With PBE+D3(BJ), we obtain for 1T-HfSe2 in P-3m1 (+3% biaxial strain in the (0001) plane) a lattice parameter a of 3.825 Å, a cell parameter along the c axis of 6.005 Å, a calculated density of 7.344 g cm⁻³, a ⟨d$_{NN}$⟩ of 2.690 Å, a min. Hf–1NN distance of 2.690 Å and a longest Hf–X distance (X = first-shell neighbor) of 2.690 Å. When unstrained HfSe2 (CdI2 type, P-3m1) is measured, a = 3.748 Å. When unstrained HfSe2 (P-3m1) is measured, the density is 7.46 g/cm³.
Calculations on trigonal ordered SnTe$_{0.25}$S$_{0.75}$Se in P3m1 with PBEsol yield a CBM effective mass of 0.40 m_0.
Calculations on rhombohedral ordered Hf$_{0.5}$Zr$_{0.5}$C in R$\bar{3}$m (biaxially strained by +3% in the (0001) plane, cell otherwise fixed) with PBE yield an electronic density of states near the Fermi level (within about 0.2 eV) of 0.149 states/eV per atom, an energy relative to the unstrained structure of 38.16 meV/atom and an average in-plane stress (tensile positive) of 14.91 GPa.
With r²SCAN+D3(BJ)-ATM, we obtain for triclinic TaNbO$_{5}$ in P1 a hole conductivity effective mass (directional harmonic mean) of 2.046 m_0.
With optB88-vdW, we obtain for BiSb3Se2Te4 in R3m (remark: doubtful: it includes the strain energy of another functional's geometry) a formation energy of -0.21 eV atom⁻¹.
With LDA, we obtain for BaCaF2Cl2 in P4mm (+1.6% uniaxial strain along [001]) a static dielectric constant κ of 10.7.
With PBE, we obtain for tetragonal ordered In$_{0.75}$Ga$_{0.25}$Se in I$\bar{4}$2m an average volume per atom of 28.0 Å3/atom.
Calculations on tetragonal ordered Ga$_{0.4}$Al$_{0.6}$As in I$\bar{4}$m2 ((001) in-plane biaxial strain of -0.8%) with revPBE+D3(BJ) yield a hole conductivity effective mass (directional harmonic mean) of 0.198 m_0, an energy relative to the unstrained structure of 1.038 meV/atom and an average in-plane stress (tensile positive) of -0.940 GPa.
Calculations on PdIn3 in Pm-3m with LAK (remark: doubtful) yield an electronic density of states near the Fermi level (within about 0.2 eV) of 0.351 states/eV per atom and a mean Fermi velocity ⟨v$_{F}$⟩ of 11.05 10⁵ m/s.
Calculations on monoclinic ordered In$_{0.5}$Ga$_{0.5}$Se$_{0.5}$Te$_{0.5}$ in Cm with MACE-MPA-0 (machine-learned potential) (remark: without LO-TO splitting) yield a top zone-centre optical mode of 134 cm^-1.
With PBEsol, we obtain for hexagonal GaAs in P6$_{3}$/mmc (at 8 gigapascals) a density of states at the Fermi level of 0.373 states/eV per atom.
Calculations on alpha-SnO ((001) in-plane biaxial strain of +0.5%) with PBE+D3(BJ) yield an energy relative to the unstrained structure of 0.448 meV/atom and an average in-plane stress (tensile positive) of 0.820 GPa.
Calculations on an ultrathin sheet of NbWReS$_{6}$ (in-plane uniaxial ε = -1%, ⊥ shortest lattice translation) with HSE06@PBE (remark: doubtful: the step to a band edge, which was taken from another method's bands, may not hold here) yield an EA of 4.07 eV.
Calculations on orthorhombic CaCdAsI in Pmm2 (at 1 gigapascals) with r2SCAN yield an average volume per atom of 37.0 Å3/atom.
With HSE03, we obtain for an ultrathin sheet of GaSbSeTe$_{2}$ a calculated E$_{gap}$ of 0.36 eV.
With r2SCAN, we obtain for orthorhombic RuAs in Pnma (uniaxial strain ε = -3% along [001]) a lattice parameter a of 5.651 Å, a b of 3.509 Å, a cell parameter along the c axis of 6.145 Å, a calculated density of 9.593 g cm⁻³, a ⟨d$_{NN}$⟩ of 2.448 Å and a min. As–1NN distance of 2.448 Å. Experimentally, RuAs (orthorhombic Pnma, metallic phase) has a = 5.724, b = 3.328, c = 6.323 Å (single crystal, 293 K, Pnma setting, single-crystal X-ray diffraction, on the paper's own axes).